crystal & symmetry & theory & remark & result & expt. \\
\hline
NaAg4Sb2 & R-3m & PET-OMAD-S (machine-learned potential) & - & elastic stiffness constant C44 9.63 GPa; Poisson's ratio (Voigt–Reuss–Hill average) 0.358; speed of sound (longitudinal, polycrystalline) 2.849 km s⁻¹; transverse elastic wave velocity in the polycrystal 1.340 km s⁻¹; Debye characteristic temperature from elastic data 160.4 K & - \\
ScInN2 & R-3m & PET-OMAD-S (machine-learned potential) & - & elastic stiffness constant C44 82.30 GPa & - \\
InYAl2N4 & P-42m & SevenNet-0 (machine-learned potential) & - & elastic stiffness constant C44 66.85 GPa; Poisson's ratio (Voigt–Reuss–Hill average) 0.327; speed of sound (longitudinal, polycrystalline) 6.855 km s⁻¹; transverse elastic wave velocity in the polycrystal 3.474 km s⁻¹; Debye characteristic temperature from elastic data 483.4 K & - \\
ordered Hf0.5Zr0.5N & P-6m2 & PET-MAD-S 1.6 (machine-learned potential) & - & elastic stiffness constant C44 148.5 GPa; Poisson's ratio (Voigt–Reuss–Hill average) 0.194; speed of sound (longitudinal, polycrystalline) 6.580 km s⁻¹; transverse elastic wave velocity in the polycrystal 4.056 km s⁻¹; Debye characteristic temperature from elastic data 585.7 K & - \\
Co3Pt2Cu3 & P4mm & EAM (force field) & - & elastic stiffness constant C44 83.67 GPa; Poisson's ratio (Voigt–Reuss–Hill average) 0.364; speed of sound (longitudinal, polycrystalline) 4.281 km s⁻¹; transverse elastic wave velocity in the polycrystal 1.980 km s⁻¹; Debye characteristic temperature from elastic data 291.2 K & - \\
InGaAlAs3 & P3m1 & PET-OMat-S (machine-learned potential) & - & elastic stiffness constant C44 27.50 GPa; Poisson's ratio (Voigt–Reuss–Hill average) 0.265; Vickers hardness HV from an empirical formula 4.806 GPa; speed of sound (longitudinal, polycrystalline) 4.596 km s⁻¹; transverse elastic wave velocity in the polycrystal 2.598 km s⁻¹; Debye characteristic temperature from elastic data 291.8 K & - \\
Cu & Fm-3m & r²SCAN & - & elastic stiffness constant C44 91.29 GPa & C44 = 75.6 GPa (fcc, single crystal, 298 K) \\
NbSi4C5 & I-4m2 & PET-OMat-S (machine-learned potential) & - & elastic stiffness constant C44 51.27 GPa & - \\
AuCu3-type YSn3 & - & r²SCAN & - & elastic stiffness constant C44 28.70 GPa; Poisson's ratio (Voigt–Reuss–Hill average) 0.371; speed of sound (longitudinal, polycrystalline) 3.483 km s⁻¹; transverse elastic wave velocity in the polycrystal 1.579 km s⁻¹; Debye characteristic temperature from elastic data 179.2 K & Debye temperature = 210 K (calorimetric) \\
K4PI & R-3m & LDA & doubtful: differences from other cells or methods may come from unequal k-meshes, smearings or other settings & elastic stiffness constant C44 7.17 GPa & - \\
Hg2Zn5S6Se & R3m & SevenNet-l3i5 (machine-learned potential) & - & elastic stiffness constant C44 17.41 GPa & - \\
fluorite-type NiSi2 & - & r²SCAN & - & elastic stiffness constant C44 88.42 GPa & - \\